DFT results

r²SCAN predicts that C incorporated on the N sublattice (next to 4 Nb, 1 Ti and 1 Zr) in zirconium titanium niobium nitride Zr2TiNbN4 [P4mm, tetragonal] (1 out of 16) has a D(E) averaged from about 0.4 eV below to about 0.4 eV above EF of 0.367 states/eV per atom.

r²SCAN+rVV10 gives the (100) facet of palladium zinc silicide Pd6ZnSi [I4/mmm, tetragonal] (film 4.0 angstroms in thickness) (remark: doubtful) a D(E) averaged from about 0.2 eV below to about 0.2 eV above EF of 0.477 states/eV per atom.

DFT-LDA gives a neutral Pt vacancy (site 2 of 4) in Pt4SSe2Te5 [P3m1] (36-atom cell) (remark: doubtful: the average over energy may be far from the value at the Fermi level itself, and can even change the other way) a D(E) averaged from about 0.4 eV below to about 0.4 eV above EF of 0.377 states/eV per atom.

BEEF-vdW gives Ta substituting for W (site 1 of 2) in W2TiMoTe8 [P3m1] (1 in 6) a D(E) averaged from about 0.4 eV below to about 0.4 eV above EF of 0.384 states/eV per atom.

TASK gives NaAgGaBO4 [I-4] a CBM effective mass of 0.41 m0.

HSE predicts that the (100) facet of lead hafnium ruthenium oxide Pb2HfRuO6 [I4/m, tetragonal] (film 11.3 angstroms in thickness) (remark: doubtful: the cell may not be fully relaxed) has a calculated band gap of 1.31 eV.

PET-OMat-S (machine-learned potential) gives a neutral P-on-Sn antisite in Ba4SnP [P4/mmm] (24-atom cell, from the pure elements) a formation energy E_f of -0.59 eV.

r²SCAN predicts that a neutral vacant Ca site in calcium gallium oxide CaGa2O4 [Fd-3m, cubic] (supercell size: 28 atoms, reference: pure elements) has a formation energy E_f of 9.13 eV.

r²SCAN gives a neutral vacant Ag site (14-fold site) in barium silver phosphide BaAg6P2 [P4/mmm, tetragonal] (periodic cell with 36 atoms) an average outward displacement of the defect's nearest neighbors of -0.028 Å and a maximum host-atom displacement Δr_max of 0.104 Å.

DFT-LDA gives the cobalt lead silicide Co11Pb4Si [Pm-3m, cubic] an E_f of 0.40 eV/atom.

mBEEF predicts that the (010) facet of calcium titanium nitride CaTi2N3 [Immm, orthorhombic] (film 6.2 angstroms in thickness) has a D(E) averaged from about 0.2 eV below to about 0.2 eV above EF of 0.318 states/eV per atom.

vdW-DF3-opt2 gives Sn substituting for Mo in γ-MoC [P-6m2] (1 in 18) a D(E) averaged from about 0.4 eV below to about 0.4 eV above EF of 0.300 states/eV per atom.

r²SCAN predicts that La4Co2Sn5 intermetallic [C2/m, monoclinic] has a volume per atom of 26.0 A^3/atom.

DFT-LDA predicts that the (100) facet of ordered Cd0.2Hg0.2Zn0.6Se [Imm2, orthorhombic] (film 4.1 angstroms in thickness) has a calculated band gap of 1.77 eV.

MEAM (force field) gives the (110) facet of CoPt2 intermetallic [I4/mmm, tetragonal] (film 3.8 angstroms in thickness) a γ_surf of 2.29 J/m².

r²SCAN predicts that the (11-20) facet of Ni2CuAl4 intermetallic [R3m, rhombohedral] (film 4.1 angstroms in thickness) has a workfunction of 4.36 eV.

HSE predicts that the (11-20) facet of lead aluminum zirconium oxide PbAl2ZrO6 [P-3m1, trigonal] (film 5.2 angstroms in thickness) has an EA of 2.33 eV.

HSE gives a neutral P interstitial in ordered In0.875Ga0.125P0.5As0.5 [Pmm2, orthorhombic] (supercell size: 32 atoms, reference: pure elements) (remark: doubtful: it includes the strain energy of another functional's geometry) a formation energy E_f of 2.85 eV.

optB88-vdW predicts that CaF2-type PtAl2 has a D(E) averaged from about 0.4 eV below to about 0.4 eV above EF of 0.403 states/eV per atom.

HISS predicts that Sb incorporated on the Si sublattice (site 3 of 3) in titanium tantalum silicide Ti3Ta3Si4 [C2, monoclinic] (1 out of 12) has a D(E) averaged from about 0.4 eV below to about 0.4 eV above EF of 0.250 states/eV per atom.

PET-OMat-S (machine-learned potential) predicts that Ti2TaFe intermetallic [P4/mmm, tetragonal] has a volume per atom of 15.3 A^3/atom.

HSE predicts that the (010) facet of manganese titanium selenide Mn2TiSe4 [Cm, monoclinic] (film 3.5 angstroms in thickness) (remark: doubtful: it includes the strain energy of another functional's geometry) has a γ_surf of 0.10 J/m².

MACE-MPA-0 (machine-learned potential) gives Si incorporated on the Al sublattice (site 1 of 3) in ordered Ga0.5Al1.5NAs [Pm, monoclinic] (1 out of 12) (remark: doubtful: it relaxed to a cell whose proportions differ from the given one's by over 8%) an energy of substitution of 1.18 eV.

r²SCAN+D3(BJ)-ATM predicts that Sr incorporated on the Ta sublattice in barium bismuth tantalum oxide Ba2BiTaO6 [R-3, rhombohedral] (1 out of 4) has a calculated largest gap near EF of 1.456 eV and a calculated HOMO-LUMO energy gap ΔEHL of 0.000 eV. Experimentally, Ba2BiTaO6 (R-3) has a band gap of 3.2 eV (film, 40 nm, optical absorption).